First-principles data

vdW-DF-cx run on rocksalt tin monoselenide, neutral Sn self-interstitial, selenium-rich, 32 atoms/cell (remark: doubtful: it includes the strain energy of another functional's geometry) finished: defect formation enthalpy ΔHf = 4.37 eV
LDA run on cubic barium fluoride (Fm-3m, No. 225), Y at the Ba position, site fraction 1/8 (remark: doubtful: it includes the strain energy of another functional's geometry) finished: energy of substitution = 1.33 eV
PBEsol run on CdHgSe2 (P3m1, No. 156) finished: lattice parameter a = 4.329 angstrom, c = 7.065 angstrom, crystal density = 6.819 g/cm³, mean nearest-neighbour (NN) spacing = 2.647 angstrom, average distance d_avg from Se to the 4 nearest atoms = 2.651 angstrom
r2SCAN+D3(BJ) run on 2H-WSSe (P63mc) finished: average volume per atom = 19.2 Å³ per atom
PBEsol run on 1H-CaAlSi (P-6m2), (11-20) surface, 8.4 Å film finished: density of states N(E) averaged over approximately EF ± 0.2 eV = 0.540 states/eV per atom
PBE+D3(BJ) run on γ-indium monoselenide (R3m, No. 160), freestanding sheet, 2 monolayers finished: ionization potential (IP) = 5.64 eV
LDA run on InGa2Al2P5(100) slab (Imm2, No. 44), d_slab = 7.8 Å finished: mean nearest-neighbour (NN) spacing = 2.342 angstrom, film thickness (nucleus to nucleus) = 6.699 angstrom, minimum interatomic distance = 2.302 angstrom
PBE run on SnSiO4 (P21, No. 4), N at the O position (site 7 of 8), site fraction 1/16 finished: energy of substitution = 4.82 eV
PET-OMAD-S (machine-learned potential) run on cubic BTO finished: average volume per atom = 12.6 Å³ per atom [experimental value: volume = 12.86 Å³/atom (diffraction)]
rSCAN run on Ge2SiC(11-20) slab (R3m, No. 160), d_slab = 8.8 Å finished: work function Φ = 4.75 eV
PBE+D4 run on chalcopyrite-type CuPN2(110) slab, d_slab = 6.2 Å finished: E_vac − E_CBM = 4.12 eV
LDA run on K4CdAs2 (R-3m), Ba substituting for K (10-fold site), 1 in 16 finished: computed largest gap near EF = 0.488 eV, computed electronic gap between occupied and empty levels = 0.000 eV